Simulation summary

1. ZnSnAsP [I212121]: Boltzmann equation in r2SCAN ratio of coherence conductivity κc to total lattice thermal conductivity κL at room temperature (BTE with the r2SCAN functional) 0.39 %, lattice thermal conductivity anisotropy ratio κ_max/κ_min at room temperature (BTE, r2SCAN) 1.10, lowest principal lattice thermal conductivity at room temperature from the phonon Boltzmann equation with r2SCAN force constants 22.66 W/m·K, average frequency-normalised phonon broadening at room temperature at the r2SCAN level 0.9 %, average κL (r2SCAN, 300 K) 23.91 W/m·K; vs expt.: ZnSnAsP (alloy, I-42d): thermal conductivity = 2.3 W/(m K) (300 K, flash thermal diffusivity)
2. orthorhombic Hf6PtC4 [Cmcm]: Boltzmann equation in r2SCAN+rVV10 ratio of coherence conductivity κc to total lattice thermal conductivity κL at room temperature (BTE with the r2SCAN functional) 1.08 %, mean relative phonon linewidth at room temperature (BTE, r2SCAN) 0.37 %
3. tetragonal AgAlSnSe4 [I-4]: Boltzmann equation in r2SCAN ratio of coherence conductivity κc to total lattice thermal conductivity κL at room temperature (BTE with the r2SCAN functional) 3.25 %, lattice thermal conductivity anisotropy ratio κ_max/κ_min at room temperature (BTE, r2SCAN) 1.09, lowest principal lattice thermal conductivity at room temperature from the phonon Boltzmann equation with r2SCAN force constants 1.96 W/m·K, mean relative phonon linewidth at room temperature (BTE, r2SCAN) 2.32 %, isotropic average of the lattice thermal conductivity tensor at room temperature (Boltzmann transport, r2SCAN meta-GGA) 2.01 W/m·K
4. chalcopyrite AgGaTe2: Boltzmann equation in r2SCAN ratio of coherence conductivity κc to total lattice thermal conductivity κL at room temperature (BTE with the r2SCAN functional) 4.88 %, lattice thermal conductivity anisotropy ratio κ_max/κ_min at room temperature (BTE, r2SCAN) 1.00, lowest principal lattice thermal conductivity at room temperature from the phonon Boltzmann equation with r2SCAN force constants 1.74 W/m·K, mean relative phonon linewidth at room temperature (BTE, r2SCAN) 3.09 %, isotropic average of the lattice thermal conductivity tensor at room temperature (Boltzmann transport, r2SCAN meta-GGA) 1.74 W/m·K; vs expt.: thermal conductivity = 1 W/(m K) (chalcopyrite, 300 K)
5. HoGaO3 [Pnma]: Boltzmann equation in r2SCAN ratio of coherence conductivity κc to total lattice thermal conductivity κL at room temperature (BTE with the r2SCAN functional) 7.24 %, lattice thermal conductivity anisotropy ratio κ_max/κ_min at room temperature (BTE, r2SCAN) 1.08, lowest principal lattice thermal conductivity at room temperature from the phonon Boltzmann equation with r2SCAN force constants 6.68 W/m·K, mean relative phonon linewidth at room temperature (BTE, r2SCAN) 2.20 %, average κL (r2SCAN, 300 K) 6.98 W/m·K
6. tetragonal CuGa5Te8 [P-42m]: Boltzmann equation in r2SCAN+rVV10 ratio of coherence conductivity κc to total lattice thermal conductivity κL at room temperature (BTE with the r2SCAN functional) 1.91 %, lattice thermal conductivity anisotropy ratio κ_max/κ_min at room temperature (BTE, r2SCAN) 1.30, lowest principal lattice thermal conductivity at room temperature from the phonon Boltzmann equation with r2SCAN force constants 3.94 W/m·K, mean relative phonon linewidth at room temperature (BTE, r2SCAN) 1.23 %, isotropic average of the lattice thermal conductivity tensor at room temperature (Boltzmann transport, r2SCAN meta-GGA) 4.71 W/m·K
7. SrB2O4 [Pbcn]: Boltzmann equation in r2SCAN+rVV10 ratio of coherence conductivity κc to total lattice thermal conductivity κL at room temperature (BTE with the r2SCAN functional) 7.00 %, lattice thermal conductivity anisotropy ratio κ_max/κ_min at room temperature (BTE, r2SCAN) 4.65, lowest principal lattice thermal conductivity at room temperature from the phonon Boltzmann equation with r2SCAN force constants 2.09 W/m·K, mean relative phonon linewidth at room temperature (BTE, r2SCAN) 4.30 %, r²SCAN+rVV10 κl,avg at room temperature 5 W/m·K
8. monoclinic Al2Si2O7 [P2_1/c]: Boltzmann equation in r2SCAN ratio of coherence conductivity κc to total lattice thermal conductivity κL at room temperature (BTE with the r2SCAN functional) 2.73 %, lattice thermal conductivity anisotropy ratio κ_max/κ_min at room temperature (BTE, r2SCAN) 1.27, lowest principal lattice thermal conductivity at room temperature from the phonon Boltzmann equation with r2SCAN force constants 16.82 W/m·K, mean relative phonon linewidth at room temperature (BTE, r2SCAN) 0.97 %, isotropic average of the lattice thermal conductivity tensor at room temperature (Boltzmann transport, r2SCAN meta-GGA) 18.98 W/m·K, r²SCAN κl,avg at room temperature and grain size d = 20 nm 5.68 W/m·K
9. orthorhombic Rb2NiP2 [Cmcm]: Boltzmann equation in r2SCAN+rVV10 ratio of coherence conductivity κc to total lattice thermal conductivity κL at room temperature (BTE with the r2SCAN functional) 7.00 %, lattice thermal conductivity anisotropy ratio κ_max/κ_min at room temperature (BTE, r2SCAN) 1.93, lowest principal lattice thermal conductivity at room temperature from the phonon Boltzmann equation with r2SCAN force constants 0.95 W/m·K, mean relative phonon linewidth at room temperature (BTE, r2SCAN) 2.40 %, r²SCAN+rVV10 κl,avg at room temperature 1.32 W/m·K
10. monoclinic Ga8O5(BO4)(BO3)3 [Cm]: Boltzmann equation in r2SCAN ratio of coherence conductivity κc to total lattice thermal conductivity κL at room temperature (BTE with the r2SCAN functional) 7.95 %, lattice thermal conductivity anisotropy ratio κ_max/κ_min at room temperature (BTE, r2SCAN) 1.82, lowest principal lattice thermal conductivity at room temperature from the phonon Boltzmann equation with r2SCAN force constants 3.98 W/m·K, mean relative phonon linewidth at room temperature (BTE, r2SCAN) 1.55 %, isotropic average of the lattice thermal conductivity tensor at room temperature (Boltzmann transport, r2SCAN meta-GGA) 5.33 W/m·K
11. orthorhombic Sr2CaP2 [Cmc2_1]: Boltzmann equation in r2SCAN+rVV10 ratio of coherence conductivity κc to total lattice thermal conductivity κL at room temperature (BTE with the r2SCAN functional) 8.00 %, lattice thermal conductivity anisotropy ratio κ_max/κ_min at room temperature (BTE, r2SCAN) 1.34, lowest principal lattice thermal conductivity at room temperature from the phonon Boltzmann equation with r2SCAN force constants 1.74 W/m·K, mean relative phonon linewidth at room temperature (BTE, r2SCAN) 2.30 %, r²SCAN+rVV10 κl,avg at room temperature 1.96 W/m·K
12. cubic Y3In5O12 [Ia-3d]: Boltzmann equation in r2SCAN ratio of coherence conductivity κc to total lattice thermal conductivity κL at room temperature (BTE with the r2SCAN functional) 38.65 %, lattice thermal conductivity anisotropy ratio κ_max/κ_min at room temperature (BTE, r2SCAN) 1.00, lowest principal lattice thermal conductivity at room temperature from the phonon Boltzmann equation with r2SCAN force constants 2.03 W/m·K, average frequency-normalised phonon broadening at room temperature at the r2SCAN level 4.9 %, average κL (r2SCAN, 300 K) 2.03 W/m·K
13. K2Zn3SiAs4 [C222]: Boltzmann equation in r2SCAN ratio of coherence conductivity κc to total lattice thermal conductivity κL at room temperature (BTE with the r2SCAN functional) 14.92 %, lattice thermal conductivity anisotropy ratio κ_max/κ_min at room temperature (BTE, r2SCAN) 2.93, lowest principal lattice thermal conductivity at room temperature from the phonon Boltzmann equation with r2SCAN force constants 0.61 W/m·K, average frequency-normalised phonon broadening at room temperature at the r2SCAN level 3.8 %, average κL (r2SCAN, 300 K) 1.37 W/m·K
14. thortveitite-type In2Si2O7: Boltzmann equation in r2SCAN ratio of coherence conductivity κc to total lattice thermal conductivity κL at room temperature (BTE with the r2SCAN functional) 2.75 %, lattice thermal conductivity anisotropy ratio κ_max/κ_min at room temperature (BTE, r2SCAN) 1.33, lowest directional κL at room temperature (r2SCAN) 8.17 W/m·K, mean relative phonon linewidth at room temperature (BTE, r2SCAN) 1.63 %, isotropic average of the lattice thermal conductivity tensor at room temperature (Boltzmann transport, r2SCAN meta-GGA) 9.36 W/m·K
15. monoclinic EuB2S4 [P2_1/c]: Boltzmann equation in r2SCAN ratio of coherence conductivity κc to total lattice thermal conductivity κL at room temperature (BTE with the r2SCAN functional) 11.00 %, mean relative phonon linewidth at room temperature (BTE, r2SCAN) 1.60 %
16. tetragonal Cu2AlBSe4 [I-4]: Boltzmann equation in r2SCAN ratio of coherence conductivity κc to total lattice thermal conductivity κL at room temperature (BTE with the r2SCAN functional) 3.00 %, κph anisotropy (most conductive over least conductive direction) at room temperature in r2SCAN 1.11, lowest directional κL at room temperature (r2SCAN) 4.85 W/m·K, average frequency-normalised phonon broadening at room temperature at the r2SCAN level 2.0 %, isotropic average of the lattice thermal conductivity tensor at room temperature (Boltzmann transport, r2SCAN meta-GGA) 5.03 W/m·K
17. tetragonal ZnBeO2 [I-42d]: Boltzmann equation in r2SCAN ratio of coherence conductivity κc to total lattice thermal conductivity κL at room temperature (BTE with the r2SCAN functional) 1.14 %, lattice thermal conductivity anisotropy ratio κ_max/κ_min at room temperature (BTE, r2SCAN) 1.20, lowest principal lattice thermal conductivity at room temperature from the phonon Boltzmann equation with r2SCAN force constants 23.42 W/m·K, mean relative phonon linewidth at room temperature (BTE, r2SCAN) 0.89 %, isotropic average of the lattice thermal conductivity tensor at room temperature (Boltzmann transport, r2SCAN meta-GGA) 26.53 W/m·K, r²SCAN κl,avg at room temperature and grain size d = 20 nm 5.76 W/m·K
18. AgZn2InTe4 [I-42m]: Boltzmann equation in r2SCAN ratio of coherence conductivity κc to total lattice thermal conductivity κL at room temperature (BTE with the r2SCAN functional) 2.28 %, κph anisotropy (most conductive over least conductive direction) at room temperature in r2SCAN 1.06, lowest directional κL at room temperature (r2SCAN) 3.62 W/m·K, average frequency-normalised phonon broadening at room temperature at the r2SCAN level 1.7 %, isotropic average of the lattice thermal conductivity tensor at room temperature (Boltzmann transport, r2SCAN meta-GGA) 3.77 W/m·K
19. Mg2GeS4 [Pnma]: Boltzmann equation in r2SCAN+rVV10 ratio of coherence conductivity κc to total lattice thermal conductivity κL at room temperature (BTE with the r2SCAN functional) 7.24 %, lattice thermal conductivity anisotropy ratio κ_max/κ_min at room temperature (BTE, r2SCAN) 1.84, lowest principal lattice thermal conductivity at room temperature from the phonon Boltzmann equation with r2SCAN force constants 3.41 W/m·K, mean relative phonon linewidth at room temperature (BTE, r2SCAN) 1.59 %, isotropic average of the lattice thermal conductivity tensor at room temperature (Boltzmann transport, r2SCAN meta-GGA) 4.81 W/m·K
20. rhombohedral LaGaO3: Boltzmann equation in r2SCAN ratio of coherence conductivity κc to total lattice thermal conductivity κL at room temperature (BTE with the r2SCAN functional) 16.00 %, lattice thermal conductivity anisotropy ratio κ_max/κ_min at room temperature (BTE, r2SCAN) 1.29, lowest principal lattice thermal conductivity at room temperature from the phonon Boltzmann equation with r2SCAN force constants 3.13 W/m·K, average frequency-normalised phonon broadening at room temperature at the r2SCAN level 3.7 %, isotropic average of the lattice thermal conductivity tensor at room temperature (Boltzmann transport, r2SCAN meta-GGA) 3.42 W/m·K
21. defect chalcopyrite CoGa2S4: Boltzmann equation in r2SCAN ratio of coherence conductivity κc to total lattice thermal conductivity κL at room temperature (BTE with the r2SCAN functional) 0.00 %, average frequency-normalised phonon broadening at room temperature at the r2SCAN level 0.6 %
22. rhombohedral CdInSbTe [R3m]: Boltzmann equation in r2SCAN ratio of coherence conductivity κc to total lattice thermal conductivity κL at room temperature (BTE with the r2SCAN functional) 0.86 %, κph anisotropy (most conductive over least conductive direction) at room temperature in r2SCAN 1.05, lowest directional κL at room temperature (r2SCAN) 5.80 W/m·K, average frequency-normalised phonon broadening at room temperature at the r2SCAN level 1.6 %, isotropic average of the lattice thermal conductivity tensor at room temperature (Boltzmann transport, r2SCAN meta-GGA) 5.98 W/m·K
23. double perovskite Ca2FeMoO6: Boltzmann equation in r2SCAN ratio of coherence conductivity κc to total lattice thermal conductivity κL at room temperature (BTE with the r2SCAN functional) 12.12 %, mean relative phonon linewidth at room temperature (BTE, r2SCAN) 2.59 %
24. orthorhombic TiSn3O8 [Cmmm]: Boltzmann equation in r2SCAN ratio of coherence conductivity κc to total lattice thermal conductivity κL at room temperature (BTE with the r2SCAN functional) 1.73 %, lattice thermal conductivity anisotropy ratio κ_max/κ_min at room temperature (BTE, r2SCAN) 1.49, lowest principal lattice thermal conductivity at room temperature from the phonon Boltzmann equation with r2SCAN force constants 18.81 W/m·K, mean relative phonon linewidth at room temperature (BTE, r2SCAN) 1.30 %, average κL (r2SCAN, 300 K) 22.9 W/m·K